GGA-PBEsol predicts that intermetallic TaPd4Au3 (I4/mmm) has an average volume per atom of 15.7 Å3/atom.

HSE gives Y2C3N6 (R-3c) (+3.6% biaxial strain in the (0001) plane) an average volume per atom of 17.1 Å3/atom.

DFT-LDA predicts that Mn3NbFe2 (P4/mmm) (remark: doubtful: it relaxed to a cell whose proportions differ from the given one's by over 8%) has an average volume per atom of 11.5 Å3/atom.

PET-OMat-S+D3(BJ) (machine-learned potential) predicts that Ga6AlAs6Sb (R3m) (-1.5% biaxial strain in the (11-20) plane) has an average volume per atom of 23.2 Å3/atom.

r²SCAN predicts that the magnesium copper zinc silicide MgCu2Zn3Si2 (P3m1) has an average volume per atom of 15.2 Å3/atom.

SevenNet-0 (machine-learned potential) gives the tin telluride SnTe (P63/mmc) an average volume per atom of 33.4 Å3/atom. As measured, SnTe (Fm-3m) has a volume of 31.11 Å³/atom (diffraction).

AM05 predicts that intermetallic BaRh3Pb2 (P6/mmm) has an average volume per atom of 21.5 Å3/atom.

r²SCAN gives intermetallic CdCu (P4/mmm) an average volume per atom of 15.7 Å3/atom.

GGA-PBEsol predicts that the lanthanum cobalt boride LaCo4B (P6/mmm) (no spin) has an average volume per atom of 12.2 Å3/atom.

rev-vdW-DF2 predicts that SnPSe (Pnna) (-1% biaxial strain in the (001) plane) has an average volume per atom of 27.2 Å3/atom.

r²SCAN predicts that Pd5Ag2Te (I4mm) (+2.4% uniaxial strain along [001]) has an average volume per atom of 16.6 Å3/atom.

SevenNet-l3i5 (machine-learned potential) gives intermetallic Zr2CuAl (P4/mmm) an average volume per atom of 18.5 Å3/atom.